First-principles data

When germanium at the boron position (site 4 of 4) in β-B3Si (1 in 24) is calculated with LDA, the computed widest gap near the Fermi level is 1.004 eV and the computed gap between filled and empty levels is 0.000 eV. When undoped B3Si (Imma) is measured, the band gap is 2.0 eV (diffuse reflectance).
We ran MACE-MPA-0 (machine-learned potential) on a neutral nickel vacancy (site 1 of 2) in orthorhombic La4Ni3Sb8 (lanthanum nickel antimonide) (#42) (30-atom cell, from the pure elements) and found that its formation energy is 0.3 eV.
When the (010) surface of Hf3Ti2C5 (Immm) (4.5 Å film) is calculated with r²SCAN, the density of states within about 0.2 eV of the Fermi level is 0.188 states/eV per atom.
We ran SCAN+rVV10 on the (110) surface of LaYAg2 (P4/mmm) (10.3 Å film) (remark: doubtful: it includes the strain energy of another functional's geometry) and found that its surface energy is 1.1 J/m2.
We ran HSE06 on the (010) surface of Cd2SeTe (Cm) (4.5 Å film) and found that its ionization energy is 6.2 eV.
We ran r²SCAN on Si substituting for C in Zr3V3C (Fd-3m) (1 in 4) and found that its density of states within about 0.4 eV of the Fermi level is 1.225 states/eV per atom.
We ran r²SCAN+rVV10 on HfZr3Nb2V2N8 (P1) (remark: doubtful: it includes the strain energy of another functional's geometry) and found that its formation energy is -1.6 eV/atom.
We ran r²SCAN on orthorhombic ordered AgSn0.5Si0.5Te2 (#42) and found that its lattice constant a is 8.487 Å, its lattice constant b is 10.15 Å and its lattice constant c is 11.89 Å.
We ran PBEsol on orthorhombic ordered Sn0.75Si0.25Se2 (#21) and found that its formation energy is -0.1 eV/atom.
When a 2D sheet of tetragonal Sr2FeO3Br (#129) (2 layers) is calculated with rev-vdW-DF2, the computed band gap is 0.0 eV.
When GdSc3Cu16Ga4 (P-43m) is calculated with PET-OMat-S (machine-learned potential), the elastic Debye temperature is 330.0 K.
When iodine at the tellurium position (site 1 of 4) in triclinic Cd3STe2 (#1) (1 in 8) is calculated with r²SCAN, the substitution energy is 0.6 eV.
We ran SevenNet-0 (machine-learned potential) on CaSnN2 (R-3m) and found that its shear modulus (Hill average) is 52.60 GPa, its Young's modulus (Hill average) is 138.5 GPa, its elastic constant C11 is 208.4 GPa, its elastic constant C12 is 91.70 GPa, its elastic constant C13 is 70.89 GPa and its elastic constant C33 is 250.4 GPa.
When the (11-20) surface plane of rhombohedral Mg4PtSi2 (magnesium platinum silicide) (#166) (6.6 Å film) is calculated with PBEsol, the density of states within about 0.2 eV of the Fermi level is 0.439 states/eV per atom.
When trigonal GeBiTe3 (#162) is calculated with MACE-MPA-0+D3(BJ) (machine-learned potential), the volume is 32 Å³/atom.
When orthorhombic intermetallic CoPt2Cu4 (#71) is calculated with r²SCAN, the net magnetic moment is 0.3 μB/atom.
When monoclinic RhAsP (#14) is calculated with r²SCAN, the hole mass (harmonic mean over directions) is 0.257 m_e and the median energy of the optical transitions is 3.134 eV.
When monoclinic SnGe2Si2C (#8) is calculated with PBEsol (remark: doubtful: the cell and its end members may not have kept one structure), the energy of mixing from Ge3Si2C and Sn3Si2C in the Cm structure is 40.52 meV/atom.
We ran LDA on the (111) surface plane of cubic Rb2ReI6 (rubidium rhenium iodide) (#225) (13.0 Å film) (remark: not the ground state) and found that its largest spin moment on one atom is 1.934 μB.
When the (100) surface plane of orthorhombic HfSnGe2O8 (#44) (9.8 Å film) is calculated with SG4, the ionization energy is 7.0 eV.
We ran PET-OMAD-S (machine-learned potential) on hexagonal ScZrSnC (scandium zirconium tin carbide) (#187) and found that its shear modulus (Hill average) is 66.90 GPa, its Young's modulus (Hill average) is 165.2 GPa, its elastic constant C11 is 195.6 GPa, its elastic constant C12 is 64.49 GPa, its elastic constant C13 is 52.33 GPa and its elastic constant C33 is 205.2 GPa.
We ran HSE06 on a neutral nitrogen interstitial defect in orthorhombic intermetallic Ti2NbAl9 (#71) (36-atom cell, from the pure elements) (remark: doubtful: it includes the strain energy of another functional's geometry) and found that its formation energy is -0.5 eV.
We ran MS0 on orthorhombic Sr4Sn2PO7 (#35) (far pair) and found that its computed widest gap near the Fermi level is 1.317 eV and its computed gap between filled and empty levels is 0.000 eV.
We ran LDA on orthorhombic intermetallic Ir2CuNi (#25) (remark: doubtful: it includes the strain energy of another functional's geometry) and found that its energy of mixing from IrNi and IrCu in the Pmmn structure is 14.20 meV/atom.